First-principles data

YbMgHf2S6 (space group C2/m, #12) / DFT-r2SCAN / D_calc: 5.46 g/cc / decomposition energy (negative if stable): -4 meV/atom / E_coh per atom: 5.33 eV/atom
LiAl5Te8 (space group C2, #5) / DFT-HSE06 / calculated band gap Eg: 1.9 eV
Zn15PdSn8O32 (space group C2/m, #12) / r2SCANh / calculated Eg^SOC: 1.21 eV / D_calc: 6.53 g/cc / decomposition energy (negative if stable): 40 meV/atom
KNbO3 (space group P4mm) / DFT-r2SCAN / D_calc: 4.60 g/cc / decomposition energy (negative if stable): -63 meV/atom / E_coh per atom: 5.94 eV/atom; vs lab value: KNbO3 (orthorhombic, Amm2): density 4.617 g/cm³
Th3Os4Si4 (space group I-43m, #217) / DFT-r2SCAN / mean E_vac for a set of vacancies: 2.03 eV
PbSnP4N8 (space group Pc, #7) / DFT-HSE06 / calculated minimum direct band gap: 3.81 eV / calculated Eg^SOC: 3.22 eV
SrBiSbO6 (space group P312, #149) / DFT-HSE06 / net magnetic moment μ: 0.0 μB per atom
D03 Fe3Co (space group Fm-3m), (100) surface / DFT-r2SCAN / E_surf: 2.7 J/m2
CaC2-type YC2 / DFT-r2SCAN / V/N: 14 A^3/atom; vs lab value: volume 13.95 Å³/atom (diffraction)
PdAl3(1 3 0) (space group Cmcm, #63) / DFT-r2SCAN / E_surf: 1.0 J/m2
Hg10CdRuSe4S8 (space group P1, #1), without spin polarization / r2SCAN+rVV10 / D_calc: 7.46 g/cc / E_coh per atom: 2.31 eV/atom / D(EF): 0.064 per eV per atom
KYZrO4 (space group Pmmn) / DFT-r2SCAN (remark: with most of the surface rearranged) / particle elongation (Gibbs–Wulff construction): 1.11 / Wulff shape flatness: 2.72 / largest {hkl} Wulff area fraction: 55 % / Wulff-shape surface energy Σγ_hkl A_hkl/ΣA_hkl: 0.57 J/m2 / 5 nm particle formation energy: -3.192 eV/atom / particle sphericity from the Wulff construction: 0.77
Hf2Ta8CuC9N2 (space group R-3m, #166) / DFT-r2SCAN / D_calc: 13.07 g/cc / decomposition energy (negative if stable): 84 meV/atom / E_coh per atom: 7.95 eV/atom / D(EF): 0.26 per eV per atom
Ag3Sn (space group Amm2, #38) / DFT-r2SCAN / formation energy from the elements: 0.0 eV/atom; vs lab value: Ag3Sn (Pmmn): formation enthalpy -18.8 kJ/mol (extrapolated from measurements at 327 to 427 K, at 298 K, by electromotive force measurements)
RhTaO4 (space group Cmmm) / DFT-r2SCAN / net magnetic moment μ: 0.0 μB per atom
Mg4Ta6Mo6InGeC9 (space group Cm), (001) surface / the study of adsorption in HSE06 (starting from r2SCAN's structures) (remark: on one of two sides that nearly tie) / HSE06 ΔE_ads(O): -0.50 eV / ΔΔE_ads(C − O) from HSE06 hybrid DFT: 3.88 eV
VReSi4(1 1 1) (space group Cmmm, #65) / DFT-r2SCAN / E_surf: 2.2 J/m2
LiGdSi2N4(1 0 0) (space group I-4, #82) / DFT-r2SCAN / E_surf: 2.1 J/m2
LaRu2Si (space group Cmcm, #63) / DFT-r2SCAN (remark: −1.29 eV and −1.05 eV on other faces) / r²SCAN ΔE_ads(N): -1.47 eV
GaWO4F (space group C2/c, #15) / DFT-r2SCAN / formation energy from the elements: -2.3 eV/atom
CsKPbTiO4 (space group R3) / DFT-r2SCAN / formation energy from the elements: -2.3 eV/atom
InGaAs2 (space group Pca2_1, #29) / DFT-HSE06 / calculated band gap Eg: 0.9 eV; vs lab value: Ga0.5In0.5As (alloy): band gap 0.8 eV (polycrystal, 100 K, direct, n = 5e16 to 2.5e18 cm-3, photoconductivity)
Ba5Ru2O9I2 (space group R-3m, #166) / r2SCAN+rVV10 / formation energy from the elements: -2.3 eV/atom
Nb2Ni8InBi2 (space group I4/mmm) / DFT-r2SCAN / V/N: 16 A^3/atom
ZrSn3O8 (space group P-42_1m, #113) / DFT-r2SCAN / net magnetic moment μ: 0.0 μB per atom
Th7ZrN8H8 (space group F-43m, #216) / DFT-r2SCAN / rigidity modulus: 77 GPa / tensile modulus: 197 GPa
Cs4Na2Gd2H3F9 (space group Pm-3m, #221) / DFT-r2SCAN / rigidity modulus: 18 GPa / tensile modulus: 46 GPa
Cu2Ti4O9 (space group C2/m, #12) / DFT-r2SCAN / formation energy from the elements: -2.7 eV/atom
ErScNi (space group Pm, #6) / DFT-r2SCAN (remark: 4f levels left out) / calculated band gap Eg: 0.0 eV
Ti3CN (space group P3_112, #151) / DFT-r2SCAN / Wulff-shape surface energy Σγ_hkl A_hkl/ΣA_hkl: 2.01 J/m2 / Wulff shape flatness: 1.05 / particle elongation (Gibbs–Wulff construction): 1 / 5 nm particle formation energy: -1.109 eV/atom
NaBeN (space group P2_13, #198) / DFT-r2SCAN / formation energy from the elements: -0.5 eV/atom
KGe4Nb16Te16 (space group P4/m, #83) / r2SCAN+rVV10 / rigidity modulus: 12 GPa / tensile modulus: 32 GPa